{"formula": "monoclinic KGdSiS4", "sg": "P2_1", "xc": "r2SCAN+rVV10", "absolute value of eQV_zz/h at the gadolinium nucleus [MHz]": 239, "highest zero-field quadrupole resonance frequency of the Gd nuclei [MHz]": 135, "silicon electric field gradient (V_zz) [×10²¹ V/m²]": -1.13, "asymmetry parameter η of the Si EFG tensor": 0.49}
{"formula": "orthorhombic RbTiO(PO4) (rubidium titanyl phosphate)", "sg": "Pna2_1", "xc": "r²SCAN", "cell volume per atom [Å³/atom]": 14.0, "experiment": "volume 13.91 Å³/atom (293 K, diffraction)"}
{"formula": "monoclinic barium tantalum hydride (BaTaH7)", "sg": "P2_1", "xc": "r²SCAN", "absolute value of eQV_zz/h at the tantalum nucleus [MHz]": 1585, "highest zero-field quadrupole resonance frequency of the Ta nuclei [MHz]": 336}
{"formula": "NaTl2", "sg": "I4/mmm", "xc": "r²SCAN", "unscreened plasma energy of the conduction electrons [eV]": 5.75, "lowest principal unscreened plasma frequency [eV]": 5.08, "lowest plasmon energy ħω_pl [eV]": 9.68, "negative of the ratio of the real to the imaginary part of the permittivity at 633 nm": 0.35, "solar absorptivity of the opaque material [%]": 31, "daylight transmittance of a 10 nm film [%]": 17}
{"formula": "cubic mercury beryllium telluride (Hg3BeTe4)", "sg": "P-43m", "xc": "HSE", "theoretical band gap [eV]": 0.93}
{"formula": "monoclinic calcium gold bismuth antimonide (Ca2Au2BiSb)", "sg": "Pm", "xc": "r2SCAN+rVV10", "density of states at the Fermi level with spin-orbit coupling [per eV per atom]": 0.07}
{"formula": "orthorhombic strontium copper silicide (Sr2Cu3Si)", "sg": "Pmm2", "xc": "r²SCAN", "⟨V_Bader⟩(Sr) [Å³]": 20.0, "⟨V_Bader⟩(Cu) [Å³]": 23.0, "⟨V_Bader⟩(Si) [Å³]": 26.1}
{"formula": "triclinic CaLaAgFeO6", "sg": "P1", "xc": "r2SCAN+U", "energy above hull (E_hull) [meV atom⁻¹]": 77, "crystal density [g cm⁻³]": 5.85}